Computed values

With DFT-PBEsol, we obtain for chromium nickel selenide (CrNiSe2) (P-31m) (remark: not the ground state) a total magnetic moment per atom of 0.7 μB/atom. Experiment gives Ni0.75Au0.25 (alloy, Fm-3m) a saturation moment per atom of 0.32 μB (quenched solid solution, from saturation magnetisation extrapolated to 0 K). Calculations on AuNi3 (Pm-3m) with DFT-HSE06 yield a total magnetic moment per atom of 0.6 μB/atom. With DFT-HSE06, we obtain for AsCrF6 (R-3) a total magnetic moment per atom of 0.4 μB/atom. Calculations on calcium vanadium antimonide (CaVSb2) (R3m) with DFT-r2SCAN yield a total magnetic moment per atom of 0.5 μB/atom. Calculations on Sm2Ag2ZnHgGa4 (C222) with rVV10+U yield a total magnetic moment per atom of 1.2 μB/atom. Calculations on RuNO2F6 (Cmmm) (P = 4.5 GPa) with r²SCANh yield a total magnetic moment per atom of 0.3 μB/atom. With DFT-HSE06, we obtain for the V-Mn-Ir-Ru compound V4Mn2Ir5Ru (I4/mmm) (remark: doubtful: it relaxed to a cell whose proportions differ from the given one's by over 8%) a total magnetic moment per atom of 1.2 μB/atom. With DFT-PBEsol, we obtain for Mn3HgTe4 (P1) (+3% uniaxial strain along [010], other dimensions held) a total magnetic moment per atom of 0.0 μB/atom. With optB86b-vdW, we obtain for Ag2NiSnS4 (Fmm2) a total magnetic moment per atom of 0.0 μB/atom. With AM05, we obtain for CoNiCu4 (P4/mmm) a total magnetic moment per atom of 0.3 μB/atom. With r²SCAN+SOC, we obtain for the Er-Cu-Au compound Er2CuAu (Fm-3m) a total magnetic moment per atom of 1.4 μB/atom. Experimentally, unstrained Cr0.25Pt0.75 (Pm-3m) has a saturation moment per atom of 0.63 μB (spontaneous magnetization). With DFT (LDA), we obtain for L12 Pt3Cr ((001)-plane biaxial strain: +0.75%) a total magnetic moment per atom of 0.6 μB/atom. Calculations on CuSrO6I (P312) ([1-100] axis strained by +1.5%, remaining dimensions unchanged) with DFT-r2SCAN (remark: doubtful: two programs disagree under PBEsol) yield a total magnetic moment per atom of 0.2 μB/atom. Calculations on the Sc-Rh-Fe-Cd compound ScRhFeCd (I-4m2) with DFT (LDA) yield a total magnetic moment per atom of 0.4 μB/atom. Calculations on strontium lanthanum ruthenium oxide (Sr2LaRu3O9) (P-3m1) with DFT-PBEsol yield a total magnetic moment per atom of 0.3 μB/atom. With DFT (LDA), we obtain for magnesium rhodium nickel carbide (MgRhNi2C) (P4/mmm) (keeping the MgCoNi2C lattice) a total magnetic moment per atom of 0.0 μB/atom. With r²SCAN+rVV10, we obtain for Heusler MnCo2Sb (P = 6 GPa) a total magnetic moment per atom of 1.5 μB/atom. With DFT-r2SCAN, we obtain for Y2MnRe3Al4C2 (Fmmm) (on the lattice of Y2MnFe3Al4C2) a total magnetic moment per atom of 0.1 μB/atom. In the lab, unstrained AlCo2Mn (Fm-3m) shows a saturation moment per atom of 1.01 μB (bulk). Calculations on full-Heusler AlCo2Mn ((001) in-plane biaxial strain of +1.6%, no out-of-plane cell relaxation) with r²SCAN+rVV10 yield a total magnetic moment per atom of 1.1 μB/atom. With WC, we obtain for calcium iron oxide (CaFeO2) (P4/mmm) a total magnetic moment per atom of 0.8 μB/atom. With DFT-HSE06, we obtain for MgMnSn (P4/nmm) a total magnetic moment per atom of 0.0 μB/atom. Measurements on unstrained SnFe3 (P63/mmc) find a saturation moment per atom of 1.7 μB (single crystal, 2 K, SQUID magnetometry). Calculations on D019 SnFe3 (shear strain of +5.4% between the [11-20] and [0001] directions) with DFT-HSE06 yield a total magnetic moment per atom of 2.2 μB/atom. Calculations on the Pt-Ni compound PtNi5 (P-6m2) with DFT-r2SCAN yield a total magnetic moment per atom of 0.7 μB/atom. Calculations on the Cr-Mo-Co compound CrMoCo8 (P4/m) with DFT-r2SCAN (remark: doubtful) yield a total magnetic moment per atom of 1.1 μB/atom. Calculations on SnZrFeLiO6 (R3) with OFR2 (remark: not the ground state; doubtful: the cell isn't fully relaxed) yield a total magnetic moment per atom of 0.5 μB/atom. Calculations on silver manganese gallium selenide (AgMn2GaSe4) (I-42m) with DFT-HSE06 (remark: not the ground state) yield a total magnetic moment per atom of 1.2 μB/atom. Calculations on TiGe (P-6m2) with DFT-HSE06 yield a total magnetic moment per atom of 0.5 μB/atom. Calculations on MnW2S4Se2 (P3m1) with DFT-HSE06 (remark: not the ground state) yield a total magnetic moment per atom of 0.3 μB/atom. With vdW-DF2, we obtain for the Co-Ag compound CoAg5 (Cmmm) (remark: not the ground state) a total magnetic moment per atom of 0.3 μB/atom. With DFT-r2SCAN, we obtain for the Cr-Fe-Ni compound CrFe4Ni (F-43m) a total magnetic moment per atom of 2.6 μB/atom. With DFT-PBEsol, we obtain for nickel iron antimonide (Ni6FeSb) (Cmmm) a total magnetic moment per atom of 0.5 μB/atom. With r²SCAN+rVV10, we obtain for the Nb-Mo-Co compound Nb2MoCo (P4/mmm) ([001] axis strained by +3.6%, remaining dimensions unchanged) a total magnetic moment per atom of 0.3 μB/atom.